MoNi3 (Pmmm) by r²SCAN => longitudinal sound velocity v_l (polycrystalline) 6.182 km/s, transverse wave speed c_T in a polycrystalline solid 3.122 km/s, θ_D from elastic constants 459.5 K
C15 Co2Zr (Fd-3m) by EAM (force field) => longitudinal sound velocity v_l (polycrystalline) 5.451 km/s, transverse wave speed c_T in a polycrystalline solid 2.771 km/s, θ_D from elastic constants 384.7 K [expt.: Debye temperature = 420 K (from elastic constants)]
CsMg2Cd2As3 (P4mm) by PBEsol => longitudinal sound velocity v_l (polycrystalline) 3.303 km/s, transverse wave speed c_T in a polycrystalline solid 1.916 km/s, θ_D from elastic constants 212.2 K
Zn4N (Pm-3m) by SevenNet-0 (machine-learned potential) => longitudinal sound velocity v_l (polycrystalline) 3.332 km/s, transverse wave speed c_T in a polycrystalline solid 1.204 km/s, θ_D from elastic constants 171.5 K
cubic InLiGe (F-43m), in the unit cell of LiInSn by MACE-MPA-0 (machine-learned potential) => longitudinal sound velocity v_l (polycrystalline) 2.734 km/s, transverse wave speed c_T in a polycrystalline solid 1.684 km/s, θ_D from elastic constants 187.0 K
hexagonal Co5Pt (P-62m) by PBEsol => longitudinal sound velocity v_l (polycrystalline) 5.768 km/s, transverse wave speed c_T in a polycrystalline solid 3.076 km/s, θ_D from elastic constants 456.4 K
tetragonal MnIr (P4/mmm) by HSE06 => longitudinal sound velocity v_l (polycrystalline) 4.528 km/s, transverse wave speed c_T in a polycrystalline solid 2.431 km/s, θ_D from elastic constants 331.7 K
cubic Rh7Nb (Fm-3m) by MACE-MPA-0 (machine-learned potential) => longitudinal sound velocity v_l (polycrystalline) 6.308 km/s, transverse wave speed c_T in a polycrystalline solid 3.453 km/s, θ_D from elastic constants 469.1 K
MnSnSb2O8 (Cmmm) by PBEsol (remark: not the ground state) => longitudinal sound velocity v_l (polycrystalline) 6.442 km/s, transverse wave speed c_T in a polycrystalline solid 3.302 km/s, θ_D from elastic constants 482.2 K
Fe2CoGe (F-43m) by SevenNet-0 (machine-learned potential) => longitudinal sound velocity v_l (polycrystalline) 5.024 km/s, transverse wave speed c_T in a polycrystalline solid 1.565 km/s, θ_D from elastic constants 233.4 K
cubic SrB6 (Pm-3m) by optB88-vdW => longitudinal sound velocity v_l (polycrystalline) 9.304 km/s, transverse wave speed c_T in a polycrystalline solid 5.712 km/s, θ_D from elastic constants 856.5 K [expt.: Debye temperature = 889 K]
cubic Co7Zr (Fm-3m) by PET-OMat-S (machine-learned potential) => longitudinal sound velocity v_l (polycrystalline) 5.300 km/s, transverse wave speed c_T in a polycrystalline solid 2.682 km/s, θ_D from elastic constants 390.6 K
δ-WN (P-6m2) by PBEsol => longitudinal sound velocity v_l (polycrystalline) 6.339 km/s, transverse wave speed c_T in a polycrystalline solid 3.373 km/s, θ_D from elastic constants 519.9 K
orthorhombic GaZnCu2Te4 (Aem2) by PBEsol => longitudinal sound velocity v_l (polycrystalline) 3.683 km/s, transverse wave speed c_T in a polycrystalline solid 1.793 km/s, θ_D from elastic constants 201.5 K
cubic OsBe4Ge (F-43m), in the unit cell of Be4FeGe by r²SCAN => longitudinal sound velocity v_l (polycrystalline) 6.725 km/s, transverse wave speed c_T in a polycrystalline solid 3.460 km/s, θ_D from elastic constants 560.7 K
cubic FeMn3Co4 (Im-3m) by PBEsol => longitudinal sound velocity v_l (polycrystalline) 6.634 km/s, transverse wave speed c_T in a polycrystalline solid 3.660 km/s, θ_D from elastic constants 544.1 K
BaTiSe3 (Pm-3m) by HISS => longitudinal sound velocity v_l (polycrystalline) 4.642 km/s, transverse wave speed c_T in a polycrystalline solid 2.532 km/s, θ_D from elastic constants 286.5 K
cubic Ni2MgSb (Fm-3m) by PET-OMat-S (machine-learned potential) => longitudinal sound velocity v_l (polycrystalline) 4.628 km/s, transverse wave speed c_T in a polycrystalline solid 2.194 km/s, θ_D from elastic constants 300.0 K
cubic GaPd3 (Pm-3m) by PET-MAD-S 1.6 (machine-learned potential) => longitudinal sound velocity v_l (polycrystalline) 4.532 km/s, transverse wave speed c_T in a polycrystalline solid 2.132 km/s, θ_D from elastic constants 292.0 K
orthorhombic Sn2Mn5Si (Cmmm) by PBEsol => longitudinal sound velocity v_l (polycrystalline) 5.708 km/s, transverse wave speed c_T in a polycrystalline solid 2.846 km/s, θ_D from elastic constants 404.9 K
Ga2Al2P3Sb (Cm) by PBEsol => longitudinal sound velocity v_l (polycrystalline) 5.883 km/s, transverse wave speed c_T in a polycrystalline solid 3.343 km/s, θ_D from elastic constants 393.8 K
cubic IrGe (F-43m) by r²SCAN => longitudinal sound velocity v_l (polycrystalline) 3.832 km/s, transverse wave speed c_T in a polycrystalline solid 1.155 km/s, θ_D from elastic constants 143.0 K [expt.: IrGe (Pnma): Debye temperature = 160 K (polycrystal, calorimetric, T^3 term of normal-state low-temperature heat capacity)]
cubic InCo2Mn (Fm-3m) by MACE-MPA-0 (machine-learned potential) => longitudinal sound velocity v_l (polycrystalline) 5.134 km/s, transverse wave speed c_T in a polycrystalline solid 2.740 km/s, θ_D from elastic constants 381.3 K
cubic SnIn2F6 (Fm-3m) by PET-MAD-S 1.6 (machine-learned potential) => longitudinal sound velocity v_l (polycrystalline) 2.749 km/s, transverse wave speed c_T in a polycrystalline solid 1.288 km/s, θ_D from elastic constants 164.5 K